NaMgPO$_{3}$ (space group Cmcm) by GGA-PBEsol (remark: doubtful) -> density of states within about 0.4 eV of the Fermi level 0.604 states/eV per atom
Ag$_{5}$NiSn$_{2}$ (space group Pmm2), uniaxial strain ∥ [100]: -2% by PET-OMat-S (machine-learned potential) -> volume 18.2 Å³ per atom
ordered ZnS$_{0.5}$Se$_{0.5}$ (space group P3m1), uniaxial strain ∥ [0001]: -1% by GGA-PBEsol -> mean electron effective mass 0.13 electron masses
Ni$_{3}$Fe (space group Fm$\bar{3}$m) by r²SCAN (remark: doubtful) -> density of states within about 0.2 eV of the Fermi level 1.016 states/eV per atom, spin polarisation near the Fermi level -68.85 %
In$_{2}$GaBi$_{3}$S$_{9}$, two-dimensional crystal by r²SCAN (remark: doubtful) -> ionization potential 6.43 eV
ZnV2O6 (space group C2), +0.5% uniaxial strain along [001] by PET-OMat-S (machine-learned potential) -> volume 14.6 Å³ per atom [experiment: unstrained ZnV2O6 (C2): volume = 11.07 Å³/atom (diffraction)]
ordered Mg$_{0.5}$Zn$_{0.5}$GeO$_{3}$ (space group R3), (0001)-plane biaxial strain: +4.5% by GGA-PBEsol -> lattice constant a 5.193 Å, lattice constant c 13.45 Å, density 5.248 g/cm³, mean distance to the nearest neighbour 1.952 Å, shortest distance from Zn to its first shell of neighbours 2.028 Å, longest distance from Zn to its first shell of neighbours 2.028 Å
La2Ni8GaCu (space group P-6m2) by MACE-MPA-0 (machine-learned potential) -> volume 14.8 Å³ per atom
Cd2HgZnS4 (space group P3m1) by GGA-PBE -> lowest optical phonon at the zone centre (negative if imaginary) 27.19 cm⁻¹
IrCoNi$_{2}$Si$_{4}$ (space group Pm), (001)-plane biaxial strain: -2.4% by GGA-PBE -> density of states within about 0.2 eV of the Fermi level 0.353 states/eV per atom, energy relative to the unstrained cell 14.70 meV/atom, mean in-plane stress, positive in tension -7.913 GPa
Ta3Ti2WN6 (space group P3) by LDA -> calculated band gap 0.00 eV
Ru$_{5}$Co$_{3}$Al$_{8}$ (space group Pmmm) by r²SCAN (remark: doubtful: it includes the strain energy of another functional's geometry) -> formation energy -0.66 eV per atom
zirconium(IV) silicate (ZrSiO$_{4}$) (space group Cmmm) by GGA-PBEsol -> density 4.936 g/cm³, mean distance to the nearest neighbour 1.852 Å, lattice constant a 6.370 Å, lattice constant b 6.550 Å, lattice constant c 2.956 Å, mean distance from the Zr site to its 6 nearest neighbours 2.069 Å [experiment: ZrSiO4 (zircon, I41/amd): density = 4.6 g/cm³ (298 K)]
YIn$_{4}$N$_{5}$ (space group C2/m), at the lattice parameters of YSc$_{4}$N$_{5}$ by r2SCANh -> calculated band gap 1.95 eV
hcp aluminium (space group P6$_{3}$/mmc) by r²SCAN -> volume 15.9 Å³ per atom [experiment: Al (Fm-3m): volume = 16.41 Å³/atom (diffraction)]
hexagonal GeSb4Te7 (space group P-3m1), +1.2% biaxial strain in the (0001) plane by rVV10 -> volume 33.5 Å³ per atom